r2SCAN predicts that monoclinic Ti2Si2O7 (No. 12) has a V/N of 11.0 Å³/atom.

r²SCANh gives trigonal Mg2ZnO3 (No. 164) a V/N of 9.4 Å³/atom.

HSE06 predicts that cubic Zn2Sb2O7 (No. 227) has a V/N of 11.6 Å³/atom.

r²SCAN+U predicts that tetragonal Ca3Mn2Ge3O12 (No. 88) has a V/N of 11.7 Å³/atom. Measurements on it find a volume of 11.68 Å³/atom (diffraction).

r2SCAN predicts that Ba6Ca7H26 (P-1) (no spin) has a V/N of 15.4 Å³/atom.

r²SCAN+rVV10 gives Sb8Se9S3 (P-1) a V/N of 27.2 Å³/atom.

r²SCAN+rVV10 gives rhombohedral CdAlSbTe (No. 160) a V/N of 32.5 Å³/atom.

r2SCAN predicts that NbGaGe (Fdd2) has a V/N of 16.3 Å³/atom.

r2SCAN predicts that RhAg8 (I4/mmm) has a V/N of 16.8 Å³/atom.

r²SCANh gives monoclinic Ca5Si2N6 (No. 15) a V/N of 14.1 Å³/atom. In experiments on Ca5Si2N6 (C2/m), the volume is 14.34 Å³/atom (293 K, diffraction).

r2SCAN predicts that Ti3WN4 (P4mm) (no spin) has a V/N of 9.6 Å³/atom.

r2SCAN gives rhombohedral CaGe(BO3)2 (No. 148) a V/N of 10.0 Å³/atom.

HSE06 gives orthorhombic BaFe2O4 (No. 36) a V/N of 15.6 Å³/atom. In experiments on BaFe2O4 (Cmc21), the volume is 15.40 Å³/atom (diffraction).

r2SCAN predicts that monoclinic Hf2Se3 (No. 12) has a V/N of 22.5 Å³/atom.

r²SCAN+rVV10 predicts that orthorhombic Zn2BiN (No. 62) (ISPIN = 1) has a V/N of 18.6 Å³/atom.

r²SCANh gives Ca3FeO6 (R-3) a V/N of 13.1 Å³/atom.